DFT results

## ScNbGe, thin (001)-oriented layer, ≈7-Å-thick layer, indices in the ordered crystal's lattice basis
HSE06 results
density of electronic states g(E) within roughly 0.2 eV on either side of the Fermi level: 0.562 states/eV per atom

## (100) Nb4CrN5 surface (I4/m, #87), 13.7 Å thick
r2SCAN results
remark: doubtful: the result may have an error that comes from the set-up or the analysis
maximum spin magnetic moment on a single atom: 2.888 μ_B

## AgGa2AsSe2 (I-4m2, #119)
r²SCAN+D4 results
formation energy from the elements: -0.48 eV per atom

## NbWCo6 (P-6m2, #187), palladium dopant on a cobalt site (Pd_Co) (site 1 of 2), 1/18 substitution
PBEsol results
remark: doubtful
cell spin magnetic moment: 3.677 μ_B

## ordered Ti2Ga0.5Al0.5N (P-6m2, #187), neutral titanium vacancy (V_Ti) (site 2 of 2), 32 atoms per supercell
HSE06 results
density of electronic states g(E) within roughly 0.4 eV on either side of the Fermi level: 0.287 states/eV per atom

## (010) Bi2Te2Se surface (P2_1/m, #11), 8.7 Å thick
SG4 results
ionization energy: 5.18 eV

## Cu2CdSiS2Te2 (Fmm2, #42)
r2SCAN results
directionally averaged hole effective mass (harmonic mean): 0.503 m₀

## Hf5Fe4Pd (P4/mmm, #123)
PET-OMat-S (machine-learned potential) results
compression modulus: 158 GPa

## RbLiBr2 (P4/nmm)
HSE06 results
formation energy from the elements: -1.82 eV per atom

## (11-20) Ba2Pd6SiAs surface (R-3m, #166), 10.0 Å thick
PBEsol results
workfunction: 3.94 eV

## (100) BaPdP surface (I4_1md, #109), 4.4 Å thick
HSE06 results
remark: doubtful
density of electronic states g(E) within roughly 0.2 eV on either side of the Fermi level: 0.411 states/eV per atom

## ordered MoReS2.5Te1.5 (Pm, #6), oxygen dopant on a sulfur site (O_S) (site 4 of 5), 1/10 substitution
r²SCAN+rVV10 results
unit cell dimension a: 5.611 Å
b-axis lattice constant: 3.227 Å
c-axis lattice parameter: 13.44 Å
mean distance between the dopant and its 3 nearest neighbours: 2.075 Å
volume change per atom: -1.568 %

## Nb2Ru3In (P4/mmm, #123), neutral ruthenium antisite on the indium site (Ru_In), 24-atom supercell, elemental reference states
r2SCAN results
ΔE_f: 2.00 eV

## Ta8AgAu3 (P1, #1)
EAM (force field) results
remark: doubtful: it relaxed to a cell whose proportions differ from the given one's by over 8%
transverse elastic wave velocity in the polycrystal: 1.732 km/s
Debye temperature from elastic wave velocities: 220.2 K

## LiYbW2O8 (P2/c, #13), bromine dopant on an oxygen site (Br_O) (site 1 of 4), 1/32 substitution
PBEsol results
remark: doubtful
density of electronic states g(E) within roughly 0.4 eV on either side of the Fermi level: 1.541 states/eV per atom

## ordered Al0.5Ga0.5BiO4 (Immm, #71)
WC results
remark: doubtful: it includes the strain energy of another functional's geometry
mixing energy relative to GaBiO4 and AlBiO4 in the Cmmm structure: 2.086 meV/atom

## La3Ag3In (P-1), (001) surface, 14.6 Å film
HSE06 results
workfunction: 3.03 eV

## Pb3CdSnS5 (R3m, #160)
PBEsol results
wavenumber of the lowest-lying optical phonon at the Brillouin zone centre (negative if imaginary): 36.08 cm-1

## Hf3NiO (Cmcm)
PBEsol results
volume: 15.1 Å3/atom

## (10-11) CaZn2P2 surface (P-3m1, #164), 9.2 Å thick
HSE06@PBE results
ionization energy: 5.35 eV
measured: CaZn2P2 (P-3m1): ionisation energy = 5 eV (powder, photoelectron yield spectroscopy)

## La2PdCu3As4 (C222, #21), lithium dopant on a copper site (Li_Cu) (4-fold site), 1/9 substitution
r2SCAN results
c-axis lattice parameter: 9.864 Å
mean distance between the dopant and its 4 nearest neighbours: 2.621 Å
volume change per atom: 0.405 %

## U4Re7Si6 (Im-3m)
MS-B86bl results
density of electronic states g(E) within roughly 0.4 eV on either side of the Fermi level: 0.841 states/eV per atom

## TaCu2Zn3 (P4/mmm)
LDA results
density of electronic states g(E) within roughly 0.2 eV on either side of the Fermi level: 0.355 states/eV per atom

## Ta3WRu2 (Imma)
PBEsol results
formation energy from the elements: -0.29 eV per atom

## (101) BaMgCu surface (P4/nmm, #129), 7.8 Å thick
HSE06 results
workfunction: 3.18 eV

## Ca2ZnNAs (P4/mmm, #123)
rev-vdW-DF2 results
density of electronic states g(E) within roughly 0.4 eV on either side of the Fermi level: 0.115 states/eV per atom

## H2PbAlO2F3 (P-1), (010) surface, 11.6 Å film
HSE06 results
E_surf: 0.46 J/m²

## (001) ordered Sb2Se1.5Te1.5 surface (Immm, #71), 10.8 Å thick
HSE06 results
remark: doubtful
workfunction: 4.39 eV

## ordered Cs0.5Rb0.5MnBr3 (P-6m2, #187)
WC results
remark: not the ground state
formation energy from the elements: -1.49 eV per atom

## (010) W4Ni3 surface (Cm, #8), 5.3 Å thick
SOGGA results
remark: doubtful: the cells may differ in a second way, such as a distortion that only some of them made, so their differences needn't come from the stated change
workfunction: 4.31 eV

## MgYSn2 (P4/mmm, #123), calcium dopant on a magnesium site (Ca_Mg), 1/8 substitution
SevenNet-0 (machine-learned potential) results
substitution energy: -0.77 eV

## wolframite-type MgMoO4 (P2/c, #13), germanium dopant on an oxygen site (Ge_O) (next to 1 Mg and 2 Mo), 1/16 substitution
r2SCAN results
remark: doubtful: two programs disagree under PBEsol
substitution energy: 6.07 eV